DFT results

| crystal | space group | case | experimental value | functional | remark | result |
|---|---|---|---|---|---|---|
| Cd2MnS3 | P3m1 | In substituting for Cd (site 2 of 2), 12.5% In | - | HSE | not the ground state; doubtful: the moment doesn't fit the electron count, so bands are partly filled on this k-mesh | calculated widest gap near the Fermi level 1.354 eV; calculated gap between filled and empty levels 0.000 eV; net spin moment of the cell 19.5 μB; largest spin moment on one atom 4.509 μB |
| alpha-CaH2 | - | substitutional Ba on the Ca site, 1 in 8 | - | B3LYP | - | calculated widest gap near the Fermi level 4.449 eV; calculated gap between filled and empty levels 4.449 eV |
| Cd2I3Cl | R-3m, rhombohedral | - | - | PBE+D3(BJ) | - | calculated widest gap near the Fermi level 1.899 eV; calculated gap between filled and empty levels 1.899 eV |
| scheelite-type BaWO4 | - | neutral native O interstitial, 24-atom cell | - | HSE06@PBE | - | calculated widest gap near the Fermi level 5.855 eV; calculated gap between filled and empty levels 5.855 eV |
| AlIn3P4 | P-43m, cubic | - | AlIn3P4 (alloy, P63mc): band gap 2.05 eV (nanostructure, 300 K, cathodoluminescence) | r²SCAN | - | calculated widest gap near the Fermi level 1.688 eV; calculated gap between filled and empty levels 1.688 eV |
| In2Al2P3As | Cm | under +0.5% of biaxial strain in the (001) plane (on the ordered crystal's own axes) | - | AM05 | - | calculated widest gap near the Fermi level 1.579 eV; calculated gap between filled and empty levels 1.579 eV |
| alpha-quartz BeF2 | P3121, trigonal | - | - | PBE0@PBE | - | calculated widest gap near the Fermi level 11.72 eV; calculated gap between filled and empty levels 11.72 eV |
| spinel CdCr2S4 | Fd-3m, cubic | - | optical gap 1.6 eV (spinel, 298 K), ordered moment 3 μB (normal cubic spinel, single crystal, for Cr, 2 K, SQUID magnetometry) | PBEsol0 | - | calculated widest gap near the Fermi level 2.555 eV; calculated gap between filled and empty levels 2.555 eV; largest spin moment on one atom 2.876 μB |